Calculated properties

Crystal; Symmetry; Case; Theory; Remark; Result; experiment
CsGeTaS5; P-1, triclinic; at a pressure of 1 GPa; r²SCAN; -; "lattice constant a 7.029 Å; lattice constant b 7.156 Å; lattice constant c 9.199 Å; density 4.392 g/cm³; mean distance to the nearest neighbour 2.411 Å; shortest distance from S to its first shell of neighbours 2.188 Å"; "CsGeTaS5 (P-1): a = 7.012, b = 7.202, c = 9.267 Å (cell quoted from ICSD entry 417875, on the paper's own axes); CsGeTaS5 (triclinic, P-1) at ambient pressure: density = 4.363 g/cm³ (calculated from X-ray cell)"
Ba2MnO3; P-3m1; at 16 GPa; HSE06; doubtful: two programs disagree under PBEsol; "lattice constant a 3.471 Å; longest distance from O to its first shell of neighbours 2.591 Å"; -
C12H4I4O2S4; P-1, triclinic; (100)-plane biaxial strain: -1%; r²SCAN+rVV10; -; "lattice constant a 6.902 Å; lattice constant b 7.356 Å; lattice constant c 9.646 Å; density 3.186 g/cm³; mean distance to the nearest neighbour 1.426 Å; shortest distance from O to its first shell of neighbours 1.239 Å"; C12H4I4O2S4 (P-1): a = 7.1, b = 7.729, c = 9.751 Å (single crystal, 300 K, synchrotron single-crystal X-ray diffraction, on the paper's own axes)
rhombohedral BiAlO3; R3c; +1.2% uniaxial strain along [11-20]; HSE06; -; "lattice constant a 5.359 Å; lattice constant c 13.35 Å; density 8.446 g/cm³; mean distance to the nearest neighbour 1.945 Å; shortest distance from O to its first shell of neighbours 1.864 Å; longest distance from O to its first shell of neighbours 2.010 Å"; "unstrained BiAlO3 (perovskite, R3c): density = 8.201 g/cm³ (from unit-cell volume); unstrained BiAlO3 (trigonal, R3c): a = 5.375, c = 13.393 Å"
Si3CGe2; Imm2; at 6 GPa; r²SCAN; -; "lattice constant a 3.539 Å; lattice constant b 10.77 Å; lattice constant c 5.074 Å; density 4.150 g/cm³; mean distance to the nearest neighbour 2.047 Å"; -
InGaAl3P5; R3m; -; r²SCAN; -; "lattice constant a 3.924 Å; lattice constant c 48.21 Å; density 3.258 g/cm³; mean distance to the nearest neighbour 2.379 Å; shortest distance from P to its first shell of neighbours 2.349 Å; longest distance from P to its first shell of neighbours 2.545 Å"; -
PF3; Ama2, orthorhombic; (100)-plane biaxial strain: -0.75%; HSE06+D3; -; "lattice constant a 8.042 Å; lattice constant b 8.074 Å; lattice constant c 4.439 Å; density 2.027 g/cm³; mean distance to the nearest neighbour 1.576 Å; shortest distance from P to its first shell of neighbours 1.575 Å"; -
SrNiSO6; P312, trigonal; (0001)-plane biaxial strain: +1%; HSE06; -; "lattice constant a 4.724 Å; lattice constant c 5.338 Å; density 4.417 g/cm³; mean distance to the nearest neighbour 1.768 Å; shortest distance from Ni to its first shell of neighbours 1.860 Å; longest distance from Ni to its first shell of neighbours 1.860 Å"; -
La6CuAuAl6Si4; P-62m; -; r²SCAN; -; "lattice constant a 7.259 Å; lattice constant c 8.830 Å; density 5.637 g/cm³; mean distance to the nearest neighbour 2.851 Å"; -
Ga3BAs4; Cm, monoclinic; -; r²SCAN; -; "lattice constant a 12.77 Å; lattice constant b 3.845 Å; lattice constant c 6.708 Å; density 5.312 g/cm³; mean distance to the nearest neighbour 2.270 Å; β of the conventional cell 99.55 °"; -
NbRh5 intermetallic; Cmmm, orthorhombic; (010)-plane biaxial strain: -2.4%; r²SCAN; -; "lattice constant a 3.761 Å; lattice constant b 11.79 Å; lattice constant c 3.773 Å; density 12.06 g/cm³; mean distance to the nearest neighbour 2.664 Å; shortest distance from Nb to its first shell of neighbours 2.664 Å"; -
SmSF; P4/nmm, tetragonal; -; PBEsol; -; "lattice constant a 3.853 Å; lattice constant c 6.832 Å; density 6.597 g/cm³; mean distance to the nearest neighbour 2.595 Å; shortest distance from Sm to its first shell of neighbours 2.470 Å; longest distance from Sm to its first shell of neighbours 2.470 Å"; a = 3.884, c = 6.88 Å (diffraction), density = 6.49 g/cm³ (tetragonal PbFCl type, X-ray density)
CoPtPd2Si4; Pm; -; PBEsol; -; "lattice constant a 5.401 Å; lattice constant b 3.430 Å; lattice constant c 5.958 Å; density 8.713 g/cm³; mean distance to the nearest neighbour 2.352 Å; β of the conventional cell 90.33 °"; -
BaPdRhGe2; F222; at 1.5 GPa; r²SCAN; -; "lattice constant a 6.254 Å; lattice constant b 11.72 Å; lattice constant c 17.55 Å; density 7.619 g/cm³; mean distance to the nearest neighbour 2.634 Å; shortest distance from Pd to its first shell of neighbours 2.472 Å"; -
Zr5GaSn2; I4/mcm; -; r²SCAN; -; "lattice constant a 11.19 Å; lattice constant c 5.525 Å; density 7.325 g/cm³; mean distance to the nearest neighbour 2.870 Å"; -
Ti3SiB; Cmcm; -; r²SCAN; doubtful: two programs disagree under PBEsol; "lattice constant a 3.346 Å; lattice constant b 10.05 Å"; -
Sr2CoB2O6; C2/m; -1.5% biaxial strain in the (001) plane; PBEsol; -; "lattice constant a 8.810 Å; lattice constant b 5.056 Å; lattice constant c 6.136 Å; density 4.823 g/cm³; mean distance to the nearest neighbour 1.652 Å; shortest distance from B to its first shell of neighbours 1.376 Å"; -
Ti2CuAl; P21/m; -2.4% uniaxial strain along [100]; r²SCAN; -; "lattice constant a 5.521 Å; lattice constant b 2.880 Å; lattice constant c 8.036 Å; density 5.138 g/cm³; mean distance to the nearest neighbour 2.625 Å; shortest distance from Cu to its first shell of neighbours 2.505 Å"; -
Ti4SnSiN2; P-6m2; -; r²SCAN; -; "lattice constant a 3.047 Å; lattice constant c 13.22 Å; density 5.722 g/cm³; mean distance to the nearest neighbour 2.270 Å"; -
Ca4HfPtO8; P2/m; -; r²SCAN; -; "lattice constant a 5.728 Å; lattice constant b 3.247 Å; lattice constant c 9.693 Å; density 6.098 g/cm³; mean distance to the nearest neighbour 2.142 Å; β of the conventional cell 90.65 °"; -
ScRuZn5 intermetallic; P4/mmm, tetragonal; -; r²SCAN; -; "lattice constant a 4.340 Å; lattice constant c 6.171 Å; density 6.757 g/cm³; mean distance to the nearest neighbour 2.607 Å; shortest distance from Sc to its first shell of neighbours 2.818 Å; longest distance from Sc to its first shell of neighbours 3.086 Å"; -
K2SrPbGe2O7; P3, trigonal; -; r²SCAN; -; "lattice constant a 5.793 Å; lattice constant c 8.078 Å; density 4.459 g/cm³; mean distance to the nearest neighbour 1.977 Å"; -
tungsten molybdenum vanadium telluride (W2MoVTe8); P3m1, trigonal; (0001)-plane biaxial strain: +0.75%; r²SCAN+rVV10; -; "lattice constant a 3.587 Å; lattice constant c 28.22 Å; density 8.108 g/cm³; mean distance to the nearest neighbour 2.726 Å; shortest distance from Mo to its first shell of neighbours 2.732 Å; longest distance from Mo to its first shell of neighbours 2.732 Å"; -
francium hafnium zirconium telluride (Fr8HfZrTe8); Amm2, orthorhombic; -; HSE06; -; "lattice constant a 11.16 Å; lattice constant b 11.21 Å; lattice constant c 15.61 Å; density 5.229 g/cm³; mean distance to the nearest neighbour 3.287 Å"; -
SrCd5Bi4 intermetallic; P-3m1, trigonal; +0.5% uniaxial strain parallel to [11-20]; r²SCAN; -; "lattice constant a 4.754 Å; lattice constant c 15.83 Å; density 7.934 g/cm³; mean distance to the nearest neighbour 3.054 Å; shortest distance from Cd to its first shell of neighbours 2.978 Å; longest distance from Cd to its first shell of neighbours 3.338 Å"; -
Cd5Sn3 intermetallic; P4/mmm, tetragonal; -; r²SCAN; -; "lattice constant a 3.258 Å; lattice constant c 18.16 Å; density 7.910 g/cm³; mean distance to the nearest neighbour 3.174 Å"; -
Cd3ZnTe4; C2/m; -; r²SCAN; -; "lattice constant a 14.15 Å; lattice constant b 4.284 Å; lattice constant c 7.447 Å; density 6.852 g/cm³; mean distance to the nearest neighbour 2.821 Å; β of the conventional cell 101.4 °"; -
Co5Pd; P4/mmm; +1.5% biaxial strain in the (110) plane; PBEsol; -; "lattice constant a 2.535 Å; lattice constant c 10.55 Å; density 9.835 g/cm³; mean distance to the nearest neighbour 2.436 Å; shortest distance from Pd to its first shell of neighbours 2.535 Å; longest distance from Pd to its first shell of neighbours 2.663 Å"; -
V3Si4Ge2; C2, monoclinic; -; r²SCAN; -; "lattice constant a 4.613 Å; lattice constant b 8.000 Å; lattice constant c 6.404 Å; density 5.768 g/cm³; mean distance to the nearest neighbour 2.493 Å; β of the conventional cell 90.03 °"; -
Na3Li3Zn2NiO6; P31m; -; r²SCAN; -; "lattice constant a 5.683 Å; lattice constant c 5.721 Å; density 3.894 g/cm³; mean distance to the nearest neighbour 2.034 Å"; -
Nb10Mo intermetallic; C2/m, monoclinic; at a pressure of 2 GPa; r²SCAN; -; "lattice constant a 13.44 Å; lattice constant b 4.672 Å; lattice constant c 7.070 Å; density 8.810 g/cm³; mean distance to the nearest neighbour 2.777 Å; shortest distance from Mo to its first shell of neighbours 2.756 Å"; -
Hf2TaS2Se4; P3m1, trigonal; -0.8% uniaxial strain parallel to [0001]; r²SCAN+rVV10; -; "lattice constant a 3.627 Å; lattice constant c 18.20 Å; density 7.353 g/cm³; mean distance to the nearest neighbour 2.585 Å; shortest distance from S to its first shell of neighbours 2.510 Å; longest distance from S to its first shell of neighbours 2.525 Å"; -